When SrMg2H6 (space group P-31m) (-2.25% biaxial strain in the (11-20) plane) is calculated with PET-MAD-S 1.6 (machine-learned potential) (remark: without LO-TO splitting), the highest zone-center phonon frequency is 1389 cm⁻¹. We ran PET-OMAD-S (machine-learned potential) on Sn7Se2Te5 (space group C2/m) (+3% shear strain between [100] and [010]) (remark: without LO-TO splitting) and found that its highest zone-center phonon frequency is 129 cm⁻¹. When Ca4PbTe5 (space group I4/mmm) (at 0.5 GPa) is calculated with DFT-r2SCAN (remark: without LO-TO splitting), the highest zone-center phonon frequency is 190 cm⁻¹. When NiAl4 (space group R-3m) is calculated with PET-OMat-S (machine-learned potential) (remark: without LO-TO splitting), the highest zone-center phonon frequency is 348 cm⁻¹. When CoPt3O6 (space group Cmmm) (at 4 GPa) is calculated with DFT-r2SCAN (remark: not the ground state; without LO-TO splitting), the highest zone-center phonon frequency is 756 cm⁻¹. When Cl (space group Fmmm) (at 2 GPa) is calculated with r2SCAN+D3(BJ) (remark: without LO-TO splitting), the highest zone-center phonon frequency is 516 cm⁻¹. In the lab, Cl (Cmce) at ambient pressure shows a highest zone-centre phonon of 539 cm⁻¹ (Raman spectroscopy). We ran MEAM (force field) on isoferroplatinum (FePt3) (+1.6% biaxial strain in the (001) plane, other dimensions held) (remark: not the ground state; without LO-TO splitting) and found that its highest zone-center phonon frequency is 197 cm⁻¹. When In5P4As (space group Imm2) is calculated with GFN1-xTB (tight binding) (remark: without LO-TO splitting), the highest zone-center phonon frequency is 346 cm⁻¹. We ran MACE-MPA-0 (machine-learned potential) on Rb2PdO2 (space group Cmc21) (remark: without LO-TO splitting) and found that its highest zone-center phonon frequency is 402 cm⁻¹. We ran rVV10 on Sn2Ge3SeTe4 (space group R3m) (-2.4% biaxial strain in the (11-20) plane) (remark: without LO-TO splitting) and found that its highest zone-center phonon frequency is 164 cm⁻¹. When AlSb (space group F-43m) (+0.75% shear strain between [110] and [001]) is calculated with PET-OMAD-S (machine-learned potential) (remark: without LO-TO splitting), the highest zone-center phonon frequency is 311 cm⁻¹. Experiment gives unstrained AlSb (F-43m) a highest zone-centre phonon of 319 cm⁻¹ (infrared reststrahlen reflectivity). When MnAgZnIn (space group P4mm) (-2.25% uniaxial strain along [110], other dimensions held) is calculated with DFT-HSE06 (remark: doubtful: it relaxed to a cell whose proportions differ from the given one's by over 8%; without LO-TO splitting), the highest zone-center phonon frequency is 188 cm⁻¹. We ran SOGGA11 on InPtPd2 (space group P4/mmm) (remark: without LO-TO splitting) and found that its highest zone-center phonon frequency is 182 cm⁻¹. When ZrRhPtIn (space group I-4m2) is calculated with PET-OMat-S (machine-learned potential) (remark: without LO-TO splitting), the highest zone-center phonon frequency is 205 cm⁻¹. We ran DFT-HSE06 on WPt5 (space group P-62m) (at 1.5 GPa) (remark: without LO-TO splitting) and found that its highest zone-center phonon frequency is 191 cm⁻¹. When NaYRuH6 (space group F-43m) is calculated with DFT-HSE06 (remark: without LO-TO splitting), the highest zone-center phonon frequency is 1892 cm⁻¹.